In the lab, LiCl (Fm-3m) shows a volume of 17.00 Å³/atom (diffraction). According to GGA-PBE, LiCl (P63mc) has a mean atomic volume of 20.9 A^3/atom. As measured, unstrained K4CdP2 (R-3m) has a = 5.681 Å (single crystal, single-crystal X-ray diffraction). According to r²SCAN, K4CdP2 (R-3m) (-0.8% uniaxial strain along [11-20]) has a lattice parameter a of 5.683 angstrom, a c of 27.12 angstrom, a density of 2.183 g/cc, a ⟨d_NN⟩ of 2.911 angstrom, a smallest first-neighbour distance of potassium of 3.237 angstrom and a longest K–neighbour distance in the first coordination sphere of 3.963 angstrom. According to GGA-PBEsol, SrTi2SnO6 (P4/mmm) has a bulk elastic modulus of 189 GPa. At the MACE-MPA-0 (machine-learned potential) level, Zn2Al3 (C2/m) ((100) in-plane biaxial strain of +2%, no out-of-plane cell relaxation) shows an E_strain of 5.794 meV/atom and a mean in-plane normal stress in the tension-positive convention of 2.723 GPa. According to PET-OMat-S (machine-learned potential), Zn2Sn3O8 (C2/m) (at 3 GPa) has a mean atomic volume of 12.6 A^3/atom. At the GGA-PBE level, Sr2RuNbO6 (P4/mmm) shows a lattice parameter a of 4.033 angstrom, a c of 7.974 angstrom, a density of 5.957 g/cc, a ⟨d_NN⟩ of 2.137 angstrom, a smallest first-neighbour distance of niobium of 1.956 angstrom and a longest Nb–neighbour distance in the first coordination sphere of 2.016 angstrom. According to PET-OMat-S (machine-learned potential), ordered Mg0.75Zn0.25O (P4/mmm) (at 20 GPa) has a mean atomic volume of 8.8 A^3/atom. According to WC, Bi7AsS4 (P3m1) (remark: doubtful: it includes the strain energy of another functional's geometry) has a heat of formation of -0.18 eV per atom. At the GGA-PBE level, Co2Pt2PdNi (C2/m) (at 6 GPa) shows a mean atomic volume of 13.0 A^3/atom. According to r²SCAN, orthorhombic ZnSiN2 (Pna21) (+1% uniaxial strain along [100]) has a hole effective mass (harmonic mean over directions) of 1.152 m₀, an E_strain of 1.043 meV/atom and a uniaxial stress (+ tensile, − compressive) of 3.252 GPa. At the HSE06@PBE level, ordered Sn0.25Si0.75O2 (C2/m) (C2/m ordered phase) shows a theoretical electronic band gap of 5.59 eV. At the MACE-MPA-0 (machine-learned potential) level, BST50 (BaSrTi2O6) (P4/mmm) shows a heat of formation of -3.25 eV per atom. According to GGA-PBE, Ga3Al3N4As2 (Cm) has a heat of formation of -0.44 eV per atom. At the GGA-PBE level, GaTaC2 (P63mc) shows a wavenumber of the lowest-lying optical phonon at the Brillouin zone centre (negative if imaginary) of 56.12 cm-1. At the GGA-PBE level, Mg3S2Te (P3m1) shows a static relative permittivity of 7.6. At the GGA-PBEsol level, an ultrathin sheet of yttrium monofluoride (YF) shows a theoretical electronic band gap of 0.00 eV.